Computed values

La2YLuO6 (Cm) by MACE-MPA-0 (machine-learned potential) (remark: doubtful: the cell and its end members may not have kept one structure) → energy of mixing from La3LuO6 and Y3LuO6 in the Cm structure 15.06 meV/atom
wurtzite aluminium arsenide (P6₃mc) by PBE → volume 23.6 Å³ per atom [lab value: AlAs (F-43m): volume = 22.67 Å³/atom (diffraction)]
ordered In₀.₂₅Al₀.₇₅As (Amm2) by PBEsol → volume 24.1 Å³ per atom
WMoGe2Si2, (100) film, about 8 Å thick (on the ordered crystal's own axes) by LDA → work function 4.57 eV
ordered PdGe₀.₅Si₀.₅ (Pmn2₁) by PBEsol → lattice constant a 3.430 Å, lattice constant b 5.736 Å, lattice constant c 6.176 Å, density 8.570 g/cm³, mean distance to the nearest neighbour 2.466 Å, shortest distance between two atoms 2.427 Å
BiSbTe₃ (R3m), 2D form, 2 layers by LDA → calculated band gap 0.41 eV
wurtzite cadmium monosulfide (P6₃mc), (112̄0) face, 4.2 Å film by PBE → ionization potential 6.17 eV [lab value: CdS (P63mc): ionisation energy = 7.26 eV (photoemission)]
Al₄Ni₃ (C2/m), (0 0 1) face, 13.6 Å film by LDA (remark: doubtful: it includes the strain energy of another functional's geometry) → surface energy 1.86 J/m²
tungsten hemiboride (I4/mcm), neutral interstitial hydrogen (Hᵢ), 24-atom cell, W-rich by r²SCAN → formation energy 0.85 eV
GeSb₂Se₄, neutral germanium on the antimony site (Ge_Sb) (site 2 of 2) in a sheet, 28-atom cell, from the pure elements by rev-vdW-DF2 → formation energy -0.01 eV
NiCoSi₄ (R3̄m), aluminum atom occupying a silicon lattice site (Al_Si) (next to 4 Ni), 12.5% Al by PBE → density of states within about 0.4 eV of the Fermi level 0.270 states/eV per atom
zinc aluminate spinel (Fd3̄m) by r2SCAN+D3(BJ)-ATM → volume 9.4 Å³ per atom [lab value: volume = 9.46 Å³/atom (diffraction)]
tellurium-I, (101̄1) face, 11.6 Å film by LDA → surface energy 0.43 J/m²
Mo2S3Te (Cm) by r2SCAN+D3(BJ) → mean electron effective mass 0.72 electron masses
ReMoS₄ (Pmmn), 2D form, 1 layer by PBE+D3(BJ) → mean distance to the nearest neighbour 2.391 Å, height between the outermost atoms 3.304 Å, lattice constant a 3.101 Å, lattice constant b 5.493 Å
Ti₃WC₄ (R3̄m), neutral tungsten on the titanium site (W_Ti) (site 2 of 2), 32-atom cell, from the pure elements by PBE → formation energy 1.24 eV